Benchmark for rock-salt YbP

C44
- lab: 62 GPa (NaCl structure, single crystal, Brillouin scattering)
- calculated, BLYP: 25 GPa
- calculated, rVV10: 26.1 GPa
- calculated, RPBE: 23.8 GPa
- calculated, r2SCAN+D4: 23.5 GPa
- calculated, DFT-PBE: 25 GPa
- calculated, OFR2: 28.5 GPa
- calculated, rev-vdW-DF2: 25.3 GPa
- calculated, BEEF-vdW: 22.9 GPa
- calculated, DFT (LDA): 27.6 GPa
- calculated, DFT-PBEsol: 26.2 GPa
- calculated, optB86b-vdW: 25.4 GPa
- calculated, AM05: 25.8 GPa
- calculated, vdW-DF2: 24.9 GPa
- calculated, PBE+D3: 25.6 GPa

Bulk modulus
- lab: 104 GPa (295 K, synchrotron powder X-ray diffraction under pressure)
- calculated, optB88-vdW: 69.6 GPa
- calculated, RPBE: 60.5 GPa
- calculated, rev-vdW-DF2: 70.2 GPa
- calculated, r2SCAN+D4: 78.1 GPa
- calculated, vdW-DF3-opt2: 70.8 GPa
- calculated, PBE+D3: 72.4 GPa
- calculated, DFT (LDA): 78.5 GPa
- calculated, revPBE: 62 GPa
- calculated, DFT-PBEsol: 73 GPa
- calculated, BLYP: 59.5 GPa
- calculated, OFR2: 79.4 GPa
- calculated, optB86b-vdW: 71.5 GPa
- calculated, rVV10: 69.2 GPa
- calculated, DFT-PBE: 66.5 GPa

C11
- lab: 270.3 GPa (NaCl structure, single crystal, Brillouin scattering)
- calculated, RPBE: 147 GPa
- calculated, rVV10: 168 GPa
- calculated, DFT-PBEsol: 191 GPa
- calculated, revPBE: 151 GPa
- calculated, PBE+D3: 193 GPa
- calculated, r2SCAN+D4: 187 GPa
- calculated, DFT-PBE: 165 GPa
- calculated, rev-vdW-DF2: 181 GPa
- calculated, BLYP: 137 GPa
- calculated, OFR2: 192 GPa
- calculated, DFT (LDA): 209 GPa
- calculated, BEEF-vdW: 153 GPa
- calculated, vdW-DF-cx: 189 GPa
- calculated, optB86b-vdW: 183 GPa

Lattice constant a
- lab: 5.551 Å (diffraction)
- lab: 5.542 Å (rock salt (NaCl type), single crystal, 300 K, X-ray diffraction)
- calculated, DFT-HSE06: 5.628 Å
- calculated, optB86b-vdW: 5.572 Å
- calculated, OFR2: 5.555 Å
- calculated, PBE0: 5.628 Å
- calculated, r2SCAN+rVV10: 5.581 Å
- calculated, DFT-r2SCAN: 5.602 Å
- calculated, DFT (LDA): 5.45 Å
- calculated, vdW-DF-cx: 5.543 Å
- calculated, revPBE+D3: 5.496 Å
- calculated, HSE06+D3: 5.475 Å
- calculated, BEEF-vdW: 5.671 Å
- calculated, RPBE: 5.686 Å
- calculated, DFT-PBEsol: 5.516 Å
- calculated, BLYP: 5.732 Å